Calculated properties

[LDA] HfZrC (Pmn21), (100) surface, 8.3 Å film: work function Φ = 3.4 eV
[LDA] NbW2S6 (niobium tungsten sulfide) (Cm), freestanding sheet, 2 ML: work function Φ = 6.0 eV
[PBEsol] SnBi2Te4, I substituting for Te (6-fold site) in a sheet, 25% I (remark: doubtful): work function Φ = 4.0 eV
[PBE] Zr2CoP (zirconium cobalt phosphide) (P2_1/m), (010) facet, 3.6 Å thick film: work function Φ = 3.5 eV
[optB88-vdW] WMoC (tungsten molybdenum carbide) (R3m), (11-20) facet, 4.5 Å thick film: work function Φ = 4.3 eV
[PBEsol] HfSe2 (hafnium selenide), Br atom occupying a Se lattice site in a sheet, Br doping level: 7.14% (remark: doubtful): work function Φ = 5.0 eV
[PBEsol] ZnSnSb2 (zinc tin antimonide) (I-42d), (110) facet, 6.7 Å thick film: work function Φ = 4.7 eV
[BLYP] IrCu intermetallic (R-3m), (11-20) facet, 8.0 Å thick film: work function Φ = 4.4 eV
[PBEsol] (0001) hexagonal TaSi2 surface, 4.4 Å thick film: work function Φ = 4.7 eV; vs observed: TaSi2 (P6422): work function = 4.75 eV
[r2SCAN] TiWAgCu2 intermetallic (I4mm), (110) facet, 7.7 Å thick film: work function Φ = 4.1 eV
[LDA] Ni2In3, (0001) film, about 10 Å thick, with Ge for the outermost In: work function Φ = 4.9 eV
[r2SCAN] (0001) α-Zr surface (P6_3/mmc), 12.9 Å thick film: work function Φ = 4.3 eV; vs observed: Zr (P63/mmc): work function = 4.05 eV (thermionic)
[PBEsol] WN2 (tungsten nitride) (P6_3/mmc), (11-20) facet, 7.3 Å thick film: work function Φ = 4.0 eV
[r2SCAN] NiMoP2 (nickel molybdenum phosphide) (P6_3/mmc), (11-20) facet, 6.6 Å thick film: work function Φ = 4.9 eV
[PBEsol] K2HgAs (potassium mercury arsenide) (P6_3/mmc), (10-10) facet, 13.5 Å thick film (remark: doubtful): work function Φ = 2.1 eV
[PBEsol] FeCoNi (Imm2), (010) surface, 8.8 Å film: work function Φ = 4.8 eV
[r2SCAN] (001) WGeSi surface (Cmcm), 4.6 Å thick film: work function Φ = 4.9 eV
[PBEsol] HfRe2 (P63/mmc), (10-10) surface, 13.6 Å film: work function Φ = 4.1 eV
[PBEsol] (110) tetragonal CrB surface, 4.1 Å thick film (remark: doubtful): work function Φ = 5.1 eV; vs observed: CrB (Cmcm): work function = 3.03 eV (298 K)
[PBE] TaInSe2 (P-6m2), (11-20) surface, 10.2 Å film: work function Φ = 4.3 eV
[LDA] (110) B2 VMn surface, 8.0 Å thick film (remark: doubtful): work function Φ = 5.0 eV
[revPBE] (110) Si2CGe surface (Pmn2_1), 9.2 Å thick film: work function Φ = 4.1 eV
[PBEsol] TiSi (titanium silicide) (Cmmm), (100) facet, 10.9 Å thick film: work function Φ = 3.9 eV
[PBE] (11-20) θ-TaN surface (P-6m2), 7.3 Å thick film: work function Φ = 4.1 eV; vs observed: TaN (phase not stated): work function = 4.3 eV (film, approximate, gate metal)
[RPBE] ZrTiSi2 (zirconium titanium silicide), (100)-oriented film, around 7 Å in thickness, indices relative to the ordered structure's axes, outermost Ti exchanged for Ta: work function Φ = 3.7 eV
[PBE] Sn3GeTe2S2Se4, freestanding sheet (remark: doubtful): work function Φ = 5.1 eV
[PBE] HfSn2Te5Se, freestanding sheet (remark: doubtful): work function Φ = 5.3 eV
[LDA] (010) η2-AlCu surface (C2/m), 6.0 Å thick film: work function Φ = 4.9 eV
[r2SCAN] NiCuZn2 (Pmmm), (110) surface, 6.3 Å film: work function Φ = 4.8 eV
[optB88-vdW] RuVO4 (Cmmm), (100) surface, 13.0 Å film: work function Φ = 5.4 eV
[PBE] Pd7Ga3 intermetallic (C2/m), (010) facet, 8.2 Å thick film: work function Φ = 4.6 eV
[PBEsol] Ni3Al4 (C2/m), (001) surface, 13.7 Å film: work function Φ = 4.5 eV